DFT results

Task: estimate the rev-vdW-DF2 result for InTi2C MAX phase.
Answer: K_0 134 GPa
In experiments on it, the bulk modulus is 148 GPa (MAX phase).

Task: estimate the TASK result for Rb4GeP4S12 (C2/c, no. 15) (structure relaxed with r2SCAN+rVV10).
Answer: calculated band gap 2.9 eV
Measurements on Rb4GeP4S12 (monoclinic) find a band gap of 3.0 eV.

Q: What does SCAN give for rhombohedral arsenic?
A: The average volume per atom is 22 Å3/atom.
As measured, it has a volume of 21.53 Å³/atom (diffraction).

Task: estimate the r2SCANh result for half-Heusler zirconium nickel tin.
Answer: calculated direct band gap 1.52 eV
Experiment gives it a smallest direct gap of 1.0 eV (half-Heusler, single crystal, optical reflectivity with Kramers-Kronig analysis).

Task: estimate the PBE0 result for rutile (titanium dioxide).
Answer: ε_inf 5.96
Experiment gives it an electronic permittivity of 7 (rutile, single crystal, direction not clearly stated).

Q: What does revTPSS give for tetragonal lead titanate?
A: The unit-cell edge length a is 3.916 Å and the unit-cell edge length c is 4.080 Å.
Experiment gives PbTiO3 (P4mm) a = 3.904, c = 4.15 Å (tetragonal perovskite, 298 K).

Q: What does r2SCANh give for β-Ga2Se3 (Cc)?
A: The calculated band gap is 2.2 eV.
In experiments on it, the band gap is 1.96 eV (β, 300 K, indirect, electroabsorption).

Task: estimate the HSE06 hybrid DFT result for cotunnite-type CaH2 (Pnma).
Answer: calculated band gap 4.0 eV

Q: What does G0W0@r2SCAN give for perovskite potassium tantalate (r²SCAN-relaxed geometry)?
A: The calculated direct band gap is 4.69 eV.
In the lab, it shows a smallest direct gap of 4.15 eV (295 K, spectroscopic ellipsometry).

Task: estimate the r2SCANh result for AsSeI (P21/c, no. 14).
Answer: calculated band gap 2.4 eV

Q: What does HISS give for NbS2Cl2 (C2/m, no. 12) (structure relaxed with r2SCAN+rVV10)?
A: The calculated direct band gap is 2.83 eV.

Task: estimate the r2SCAN meta-GGA result for InPS4 (I-4).
Answer: formation enthalpy -0.5 eV per atom

Task: estimate the r2SCAN+D3 result for hexagonal Pd2Ge (P-62m, no. 189).
Answer: unit-cell edge length a 6.646 Å and unit-cell edge length c 3.478 Å
In the lab, it shows a = 6.712, c = 3.408 Å (Fe2P type).

Task: estimate the PET-OMATPES (a learned potential that was trained on r2SCAN), at its own relaxed structure and not DFT's result for rocksalt cadmium oxide.
Answer: average volume per atom 13 Å3/atom
As measured, it has a volume of 12.94 Å³/atom (diffraction).

Q: What does HSE06, corrected for spin-orbit coupling give for orthorhombic cesium lead bromide (Pnma, no. 62)?
A: The calculated direct band gap is 1.57 eV.

Task: estimate the r2SCAN+D4 result for zincochromite (zinc chromite) (remark: in its own antiferromagnetic order).
Answer: magnetic moment per atom 0.0 μB per atom